C₁₂H₁₁Cl₃CoN₆ in P1̄, no. 2, under an applied pressure of 1 GPa | rVV10 | calculated electronic band gap 1.15 eV
Mn₂FePtNi₈ in Cm, no. 8 | DFT (PBEsol) | DOS near E_F (about ±0.4 eV) 0.903 states/eV per atom | spin polarization ratio near the Fermi energy -4.96 % | isotropic shear modulus μ (Hill approximation) 108.5 GPa | VRH-averaged elastic modulus E 278.4 GPa | highest spin magnetic moment among all atomic sites 3.227 μB | Poisson's ratio ν_H in the Hill approximation 0.284
Sb₂S₃ (antimony trisulfide) in R3̄c, no. 167 | r2SCANh (remark: doubtful: it relaxed to a cell whose proportions differ from the given one's by over 8%) | mean atomic volume 28.4 Å^3/atom [measured: Sb2S3 (Pnma): volume 24.41 Å³/atom (diffraction)]
rhombohedral silver bismuth selenide in R3̄m, no. 166 | DFT (LDA) | onset energy of strong light absorption (abs. coeff. 10/μm) 1.226 eV | reflectance (589 nm) 65.93 % | refractive index n (λ = 589 nm) 5.906 | imaginary part of the refractive index at 589 nm 4.652 | refractive index n (λ = 193 nm) 1.072 | imaginary part of the refractive index at 193 nm 1.419
NbInF3 in Pm-3m, on the lattice of VInF3 | DFT (PBEsol) (remark: doubtful: a missing or small moment may come from starting with too little spin, or none) | reflectance (589 nm) 60.31 % | refractive index n (λ = 589 nm) 0.535 | imaginary part of the refractive index at 589 nm 1.743 | refractive index n (λ = 193 nm) 1.626 | imaginary part of the refractive index at 193 nm 0.617
CdI2-type titanium ditelluride, uniaxial strain ∥ [112̄0]: -0.5% | HSE06+D3(BJ) | DOS near E_F (about ±0.2 eV) 0.311 states/eV per atom | average Fermi velocity 5.623 10⁵ m/s | strain energy E_s 0.149 meV per atom | σ_uniaxial (tensile > 0) -0.396 GPa
Mo₃Co₂Ni in P6̄m2, no. 187 | vdW-DF-cx | DOS near E_F (about ±0.2 eV) 1.223 states/eV per atom
ZnIn₂SnN₄ in Pm, no. 6, using the ZnGa₂SnN₄ cell parameters | DFT (r2SCAN) | isotropic shear modulus μ (Hill approximation) 41.11 GPa | VRH-averaged elastic modulus E 117.5 GPa | Poisson's ratio ν_H in the Hill approximation 0.428 | polycrystalline longitudinal sound velocity 6.468 km s⁻¹ | transverse sound velocity v_t of the polycrystalline aggregate 2.288 km s⁻¹